Calculated properties

According to DFT-PBEsol, Ba2PbSnO6 (P4/mmm) (-0.75% uniaxial strain along [100]) has a c-axis length of 4.219 Å, a ρ of 7.761 g/cm^3, a mean nearest-neighbour (NN) spacing of 2.249 Å, a minimum first-shell coordination distance d$_{min}$ of O of 2.050 Å, a largest O–ligand distance in the first coordination shell of 2.152 Å and an average Poisson strain of 0.187 %.
At the r²SCAN+rVV10 level, Li$_{2}$CaGeO$_{4}$ (I$\bar{4}$2m, #121) (-1.5% biaxial strain in the (001) plane, other dimensions held) shows a calculated direct band gap of 5.210 eV.
According to SCAN, the nickel silicide NiSi (Pmmn, #59) (+1.2% biaxial strain in the (010) plane) has a mean density of states in a window of roughly ±0.2 eV centred on E$_{F}$ of 0.260 states/eV per atom and an average band velocity magnitude at E$_{F}$ of 6.144 10⁵ m/s.
At the GFN1-xTB (tight binding) level, Cu shows a V/N of 14.0 Å³/atom. Experiment gives it a volume of 11.60 Å³/atom (diffraction).
At the optB88-vdW level, WMo2ReS8 (P3m1, No. 156) (-1% equibiaxial strain in (0001)) shows a net spin moment of 0.00 μB per atom.
According to DFT-PBEsol, Rb$_{2}$BaMgP$_{2}$O$_{8}$ (P$\bar{3}$m1, #164) has a V/N of 13.8 Å³/atom.
According to DFT-PBEsol, the yttrium scandium indium nitride Y$_{2}$Sc$_{2}$InN$_{5}$ (R3m, #160) (-2.25% uniaxial strain along [0001], other dimensions held) has an average electron effective mass of 0.34 m₀.
According to SevenNet-0 (machine-learned potential), the platinum nickel silicide Pt$_{3}$NiSi$_{4}$ (Cmc2$_{1}$, #36) has a formation energy from the elements of -0.64 eV atom⁻¹.
According to rev-vdW-DF2, Sc2Ge2S5 (P-3m1) has a calculated bandgap energy of 0.97 eV.
According to DFT-PBE, the calcium zirconium oxide Ca$_{4}$ZrO$_{6}$ (R$\bar{3}$c, #167) has a m$_{h}$* (harmonic average over directions) of 1.744 m₀.
At the GW (G0W0@PBE) level, rutile HfO$_{2}$ shows a calculated direct band gap of 5.752 eV. As measured, HfO2 (monoclinic, P21/c) has a smallest direct gap of 5.61 eV (powder, 300 K, diffuse reflectance).
At the rigid-ion Morse (force field) level, SnSiO$_{4}$ (Pmma, #51) shows a Hill-averaged shear modulus G$_{H}$ of 22.04 GPa, an isotropic Young's modulus in the Voigt–Reuss–Hill (VRH) scheme of 61.48 GPa, a Voigt-Reuss-Hill Poisson ratio ν$_{VRH}$ of 0.395, a v$_{L}$ (polycrystal) of 6.971 km/s, a transverse sound velocity v$_{t}$ of the polycrystalline aggregate of 2.909 km/s and a Debye temperature from elastic wave velocities of 347.5 K.
According to r²SCAN+D3(BJ), Ga$_{5}$PAs$_{4}$ (R3m, #160) (remark: doubtful: it includes the strain energy of another functional's geometry) has a formation energy from the elements of -0.45 eV atom⁻¹.
At the MACE-MPA-0 (machine-learned potential) level, the strontium titanium niobium oxide Sr$_{2}$TiNbO$_{6}$ (P4/mmm, #123) (remark: without LO-TO splitting) shows a top zone-centre optical mode of 562 cm^-1.
According to HSE06@PBE, La2O3 (P-3m1) (+2.4% biaxial strain in the (10-10) plane) has a calculated bandgap energy of 5.64 eV. Experiment gives unstrained La2O3 (P-3m1) a band gap of 5.4 eV (single crystal, optical absorption edge).
At the r²SCAN+rVV10 level, a sheet of Ge$_{2}$SeTe (+2% uniaxial strain in its plane, at right angles to a shortest lattice vector, other dimensions held) shows a mean nearest-neighbour (NN) spacing of 2.612 Å, a height difference Δz between the highest and lowest atoms of 8.750 Å and a minimum first-shell coordination distance d$_{min}$ of Te of 2.759 Å.